compound & symmetry & system & method & result & lab value \\
\hline
Zr2TiNiSi4 & Pm & - & DFT (PBE) & lattice constant a 5.192 Å; lattice constant b 3.756 Å; lattice constant c 6.459 Å; density 5.329 g/cm³; mean distance to the nearest neighbour 2.506 Å; β of the conventional cell 96.89 ° & - \\
ordered Ge0.3Si0.7 & R3m & under biaxial strain of +1% in the (0001) plane & DFT (PBEsol) & lattice constant a 3.928 Å; lattice constant c 47.41 Å; density 3.260 g/cm³; mean distance to the nearest neighbour 2.374 Å; shortest distance from Ge to its first shell of neighbours 2.399 Å; longest distance from Ge to its first shell of neighbours 2.451 Å & - \\
Ti5HfCN5 & Cm & -1% uniaxial deformation along [100] & DFT (PBE) & lattice constant a 13.24 Å; lattice constant b 3.057 Å; lattice constant c 6.107 Å; density 6.894 g/cm³; mean distance to the nearest neighbour 2.101 Å; shortest distance from Hf to its first shell of neighbours 2.185 Å & - \\
NiAuSn8 & C222 & under biaxial strain of +3% in the (001) plane & DFT (PBEsol) & lattice constant a 6.592 Å; lattice constant b 11.77 Å; lattice constant c 6.284 Å; density 8.210 g/cm³; mean distance to the nearest neighbour 2.734 Å; shortest distance from Au to its first shell of neighbours 2.868 Å & - \\
Mo3ReS8 & Pmm2 & under biaxial strain of +0.8% in the (010) plane & r2SCAN+D3(BJ) & lattice constant a 3.188 Å; lattice constant b 12.23 Å; lattice constant c 5.545 Å; density 5.609 g/cm³; mean distance to the nearest neighbour 2.394 Å; shortest distance from Re to its first shell of neighbours 2.363 Å & - \\
GeScInSe4 & I-4m2 & under biaxial strain of +1% in the (001) plane & DFT (PBEsol) & lattice constant a 5.528 Å; lattice constant c 10.89 Å; density 5.470 g/cm³; mean distance to the nearest neighbour 2.691 Å; shortest distance from Sc to its first shell of neighbours 2.675 Å; longest distance from Sc to its first shell of neighbours 2.764 Å & - \\
Sn3PbSeS3 & P4/mmm & - & DFT (r2SCAN) & lattice constant a 5.905 Å; lattice constant c 5.918 Å; density 5.942 g/cm³; mean distance to the nearest neighbour 2.953 Å & - \\
ordered Ta0.2Nb0.8N & P-6m2 & - & DFT (PBEsol) & lattice constant a 2.932 Å; lattice constant c 14.30 Å; density 9.711 g/cm³; mean distance to the nearest neighbour 2.214 Å & - \\
calcium carbonate (CaCO3) & Pnma & -1% uniaxial deformation along [001] & DFT (PBE) & lattice constant a 6.697 Å; lattice constant b 8.546 Å; lattice constant c 4.497 Å; density 2.583 g/cm³; mean distance to the nearest neighbour 1.514 Å; shortest distance from Ca to its first shell of neighbours 2.382 Å & CaCO3 (Pnma): a = 5.74, b = 4.961, c = 7.967 Å (diffraction, on the paper's own axes); unstrained CaCO3 (aragonite, Pnma): density = 2.95 g/cm³ \\
NbV3O8 & Cm & - & PBE+U & lattice constant a 12.47 Å; lattice constant b 3.819 Å; lattice constant c 6.713 Å; β of the conventional cell 106.4 ° & - \\
KI & Fm-3m & at 8 GPa & DFT (r2SCAN) & lattice constant a 6.411 Å; density 4.184 g/cm³; mean distance to the nearest neighbour 3.206 Å; shortest distance from K to its first shell of neighbours 3.206 Å; longest distance from K to its first shell of neighbours 3.206 Å; change in volume -26.21 % & KI (Fm-3m) at ambient pressure: a = 7 Å; KI (cubic, Fm-3m) at ambient pressure: density = 3.13 g/cm³ (specific gravity) \\
Hf2VN3 & P-3m1 & under biaxial strain of -1.2% in the (11-20) plane & DFT (r2SCAN) & lattice constant a 3.130 Å; lattice constant c 14.73 Å; density 11.80 g/cm³; mean distance to the nearest neighbour 2.151 Å; shortest distance from V to its first shell of neighbours 2.025 Å; longest distance from V to its first shell of neighbours 2.287 Å & - \\
Sn5Cd3O8 & Cm & - & rVV10 & lattice constant a 23.51 Å; lattice constant b 4.005 Å; lattice constant c 6.273 Å; density 5.974 g/cm³; mean distance to the nearest neighbour 2.152 Å; β of the conventional cell 94.80 ° & - \\
Ba2BiNbO6 & P4/mmm & - & DFT (PBE) & lattice constant a 4.324 Å; lattice constant c 8.645 Å; density 6.908 g/cm³; mean distance to the nearest neighbour 2.265 Å & - \\
Co3Pd & C2/m & magnetic ordering: ferromagnetic & DFT (PBEsol) & lattice constant a 8.382 Å; lattice constant b 2.567 Å; lattice constant c 4.404 Å; density 10.12 g/cm³; mean distance to the nearest neighbour 2.457 Å; β of the conventional cell 101.2 ° & - \\
HfTiN & Pmn21 & under biaxial strain of +2.4% in the (010) plane & DFT (PBEsol) & lattice constant a 3.193 Å; lattice constant b 5.000 Å; lattice constant c 5.190 Å; density 9.634 g/cm³; mean distance to the nearest neighbour 2.124 Å; shortest distance from Hf to its first shell of neighbours 2.190 Å & - \\
Bi2Se & I41/amd & +1% uniaxial deformation along [001] & DFT (PBEsol) & lattice constant a 8.141 Å; lattice constant c 5.678 Å; density 8.771 g/cm³; mean distance to the nearest neighbour 2.946 Å; shortest distance from Bi to its first shell of neighbours 2.946 Å; longest distance from Bi to its first shell of neighbours 3.209 Å & - \\
NbWSn2S8 & P3m1 & at 6 GPa & rev-vdW-DF2 & lattice constant a 3.355 Å; lattice constant c 22.69 Å; density 5.787 g/cm³; mean distance to the nearest neighbour 2.501 Å; mean distance from the S site to its first shell of neighbours 2.620 Å & - \\
CoCuBC & Amm2 & - & DFT (PBEsol) & lattice constant a 2.703 Å; lattice constant b 3.278 Å; lattice constant c 7.255 Å; density 7.507 g/cm³; mean distance to the nearest neighbour 1.824 Å & - \\
CoNiGeSi & P21 & +1.2% uniaxial deformation along [100] & DFT (PBE) & lattice constant a 4.617 Å; lattice constant b 4.569 Å; lattice constant c 4.560 Å; density 7.540 g/cm³; mean distance to the nearest neighbour 2.355 Å; shortest distance from Co to its first shell of neighbours 2.314 Å & - \\
VW & Cmmm & under biaxial strain of -2% in the (001) plane & DFT (PBEsol) & lattice constant a 3.008 Å; lattice constant b 4.317 Å; lattice constant c 4.354 Å; density 13.79 g/cm³; mean distance to the nearest neighbour 2.631 Å; shortest distance from W to its first shell of neighbours 2.631 Å & - \\
In3GaTe2Se2 & C2 & under biaxial strain of +2.25% in the (010) plane & DFT (PBEsol) & lattice constant a 10.77 Å; lattice constant b 8.037 Å; lattice constant c 6.820 Å; density 6.007 g/cm³; mean distance to the nearest neighbour 2.738 Å; shortest distance from Ga to its first shell of neighbours 2.455 Å & - \\
Th5Sb3 & P63/mcm & - & DFT (r2SCAN) & lattice constant a 9.407 Å; lattice constant c 6.433 Å; density 10.28 g/cm³; mean distance to the nearest neighbour 3.193 Å; shortest distance from Th to its first shell of neighbours 3.185 Å; longest distance from Th to its first shell of neighbours 3.406 Å & - \\
CuGeSb2S5 & P3m1 & under biaxial strain of -0.5% in the (0001) plane & rev-vdW-DF2 & lattice constant a 3.776 Å; lattice constant c 15.01 Å; density 4.838 g/cm³; mean distance to the nearest neighbour 2.610 Å; shortest distance from S to its first shell of neighbours 2.495 Å; longest distance from S to its first shell of neighbours 2.875 Å & - \\
ordered WSe0.5Te1.5 & Pm & - & r2SCAN+D3(BJ) & lattice constant a 6.189 Å; lattice constant b 3.437 Å; lattice constant c 14.09 Å; density 9.214 g/cm³; mean distance to the nearest neighbour 2.677 Å; β of the conventional cell 93.75 ° & - \\
CoPt2Ni & Pmmm & - & DFT (PBE) & lattice constant a 2.703 Å; lattice constant b 3.673 Å; lattice constant c 5.411 Å; density 15.70 g/cm³; mean distance to the nearest neighbour 2.651 Å & - \\
Ag6ZnSn & Pmm2 & under biaxial strain of -1.2% in the (100) plane & DFT (PBEsol) & lattice constant a 4.723 Å; lattice constant b 5.758 Å; lattice constant c 4.951 Å; density 10.25 g/cm³; mean distance to the nearest neighbour 2.816 Å; shortest distance from Ag to its first shell of neighbours 2.793 Å & - \\
ScAl2N3 & Cm & +2.4% uniaxial deformation along [100] & DFT (PBE) & lattice constant a 12.04 Å; lattice constant b 3.241 Å; lattice constant c 7.612 Å; density 3.246 g/cm³; mean distance to the nearest neighbour 1.938 Å; shortest distance from Sc to its first shell of neighbours 2.029 Å & - \\
BaY2Cr2O7 & C2/m & - & PBE+U & lattice constant a 5.631 Å; lattice constant b 19.52 Å; lattice constant c 5.576 Å; β of the conventional cell 90.20 ° & - \\
Na2FeF5 & C2/c & - & PBE+U & lattice constant a 11.66 Å; lattice constant b 5.509 Å; lattice constant c 7.558 Å; β of the conventional cell 112.8 ° & - \\
ordered W0.5Mo0.5O3 & P4/mmm & pressurized to 10 GPa & DFT (r2SCAN) & lattice constant a 3.753 Å; lattice constant c 7.506 Å; density 5.902 g/cm³; mean distance to the nearest neighbour 1.874 Å; shortest distance from W to its first shell of neighbours 1.877 Å; longest distance from W to its first shell of neighbours 1.882 Å & - \\
InAlO3 & Cc & +1.5% uniaxial strain along [010] & DFT (PBE) & lattice constant a 9.828 Å; lattice constant b 6.227 Å; lattice constant c 5.437 Å; density 4.054 g/cm³; mean distance to the nearest neighbour 1.840 Å; shortest distance from In to its first shell of neighbours 2.093 Å & - \\